{"formula": "orthorhombic ordered RbAuSe₀.₅Te₀.₅", "sg": "Amm2", "xc": "HSE", "volume [Å³ per atom]": 37.5}
{"formula": "monoclinic ordered Mg₀.₆Zn₀.₄S₀.₆Se₀.₄", "sg": "Cm", "xc": "HSE", "calculated band gap [eV]": 3.37}
{"formula": "rhombohedral ordered Sc₀.₂₅Ga₀.₅Al₀.₂₅N", "sg": "R3̄m", "xc": "SCAN", "calculated smallest direct gap [eV]": 2.642}
{"formula": "Sr2CaPbTe4", "sg": "P2/m", "case": "+1% uniaxial strain along [001]", "xc": "GGA-PBEsol", "static dielectric constant": 17.2}
{"formula": "cubic BiInTi₆", "sg": "Pm3̄", "xc": "GGA-PBEsol", "density of states within about 0.2 eV of the Fermi level [states/eV per atom]": 1.621, "shear modulus (Hill average) [GPa]": 31.79, "Young's modulus (Hill average) [GPa]": 87.50, "elastic constant C11 [GPa]": 208.6, "elastic constant C12 [GPa]": 72.72, "elastic constant C44 [GPa]": 18.06}
{"formula": "orthorhombic B₄Ti₃", "sg": "Immm", "xc": "r²SCAN", "resistivity at 300 K [μΩ cm]": 13.0}
{"formula": "Sn2Se3", "sg": "C2/m", "xc": "vdW-DF-cx", "volume [Å³ per atom]": 25.4}
{"formula": "tetragonal BiMgRb", "sg": "P4/nmm", "case": "-2.25% equibiaxial strain in (110), other strain components zero", "xc": "GGA-PBEsol", "energy relative to the unstrained cell [meV/atom]": 6.044, "mean in-plane stress, positive in tension [GPa]": -1.287}
{"formula": "rhombohedral Ba₂MgPd", "sg": "R3m", "xc": "r²SCAN", "formation energy [eV per atom]": -0.34}
{"formula": "MgCu2S2Se", "sg": "I-4m2", "xc": "GGA-PBEsol", "calculated band gap [eV]": 0.00}
{"formula": "LaPtPdIn", "sg": "R3m", "xc": "GGA-PBEsol", "elastic Debye temperature [K]": 214.7}
{"formula": "open-framework elemental silicon (Si24)", "sg": "Cmcm", "case": "uniaxial strain ∥ [010]: -1.6%", "xc": "HSE", "calculated smallest direct gap [eV]": 1.017, "energy relative to the unstrained cell [meV/atom]": 3.361, "uniaxial stress, positive in tension [GPa]": -3.111, "expt.": "unstrained Si (Cmcm): smallest direct gap 1.39 eV (powder, optical absorption edge)"}